| Formula | Symmetry | System | experimental value | Theory | Remark | Result |
|---|---|---|---|---|---|---|
| Ge2WCrTe6 | - | 2D sheet, +4.8% biaxial strain in its plane | - | PW91 | - | net magnetic moment 0.25 μB/atom |
| hcp iridium | - | +1% biaxial strain in the (0001) plane | - | r²SCAN | - | density of states within about 0.2 eV of the Fermi level 1.204 states/eV per atom; mean in-plane stress, positive in tension 6.253 GPa |
| disilver carbonate | C2/m | on the lattice of Na2CO3 | - | GGA-PBE | - | mean electron effective mass 0.45 m_e |
| B3 silver monochloride | - | - | AgCl (Fm-3m): band gap 3.25 eV | GW (G0W0@PBEsol) | - | calculated band gap 2.59 eV |
| cubic titanium(II) hydride | - | +1.2% uniaxial strain along [111] | - | LDA | - | density of states within about 0.2 eV of the Fermi level 0.559 states/eV per atom; mean Fermi velocity 1.865 10⁵ m/s; energy relative to the unstrained cell -0.292 meV/atom; uniaxial stress, positive in tension -0.492 GPa |
| orthorhombic palladium monogermanide | - | -1.5% uniaxial strain along [001] | unstrained PdGe (Pnma): volume 15.75 Å³/atom (diffraction) | PET-OMAD-S (machine-learned potential) | - | volume 15.7 Å³/atom |
| Sr4RhTaO8 | C2/m | - | - | GGA-PBE | - | volume 14.6 Å³/atom |
| Fe2PtPd | I4/mmm | - | - | SevenNet-0 (machine-learned potential) | - | volume 13.9 Å³/atom |
| TaPtNi2Si4 | Pm | - | - | GGA-PBEsol | - | density of states within about 0.2 eV of the Fermi level 0.390 states/eV per atom |
| CSi7 | Amm2 | +1% uniaxial strain along [010], other dimensions held | - | GGA-PBEsol | - | density of states within about 0.2 eV of the Fermi level 0.110 states/eV per atom; energy relative to the unstrained cell 1.083 meV/atom; uniaxial stress, positive in tension 2.092 GPa |
| Sr2PbZrO6 | P4/mmm | - | - | GGA-PBEsol | - | volume 14.6 Å³/atom |
| diarsenic trisulfide | - | 2D sheet, +1% uniaxial strain in its plane, at right angles to a shortest lattice vector | - | GGA-PBEsol | without LO-TO splitting | highest zone-center phonon frequency 399 cm-1 |
| δ-niobium(III) nitride | - | - | - | GGA-PBE | - | density of states within about 0.2 eV of the Fermi level 0.504 states/eV per atom |
| Sn5MgO6 | P4mm | +0.8% biaxial strain in the (001) plane | - | r²SCAN+D3(BJ) | - | mean electron effective mass 0.37 m_e |
| GaTaC2 | P6_3mc | - | - | GGA-PBE | - | lowest optical phonon at the zone centre (negative if imaginary) 56.12 cm⁻¹ |
| hafnium(III) nitride | P6_3/mmc | - | HfN (Fm-3m): volume 11.53 Å³/atom (diffraction) | r²SCAN | - | volume 11.5 Å³/atom |
| BaSrTiSnO6 | Pmmm | - | - | MACE-MPA-0 (machine-learned potential) | - | volume 13.4 Å³/atom |
| MnAu | Pm-3m | +1% uniaxial strain along [001], other dimensions held | - | LDA | - | mean distance to the nearest neighbour 2.698 Å; shortest distance from Au to its first shell of neighbours 2.698 Å; longest distance from Au to its first shell of neighbours 2.698 Å |
| GdCoGaAl3 | Pmma | - | - | PBE+U | - | net magnetic moment 1.19 μB/atom |
| 4H-Cu | P63/mmc | - | Cu (fc cubic, Fm-3m): density 8.96 g/cm³ (293 K) | LDA | - | lattice constant a 2.489 Å; lattice constant c 8.121 Å; density 9.686 g/cm³; mean distance to the nearest neighbour 2.487 Å |
| CuLi2Sn | Fm-3m | - | CuLi2Sn (F-43m): volume 15.49 Å³/atom (diffraction) | PET-OMat-S (machine-learned potential) | - | volume 15.5 Å³/atom |
| tetragonal platinous sulfide | - | - | band gap 0.64 eV (tetragonal, B17, polycrystal, thermal gap, p-type) | rev-vdW-DF2 | - | calculated band gap 0.15 eV |
| rock-salt NaCl | Fm-3m | - | volume 22.43 Å³/atom (298 K, diffraction) | PET-MAD-S 1.6 (machine-learned potential) | - | volume 22.0 Å³/atom |
| FeNi | Pm-3m | - | FeNi (P4/mmm): volume 11.49 Å³/atom (diffraction) | r²SCAN | - | volume 11.5 Å³/atom |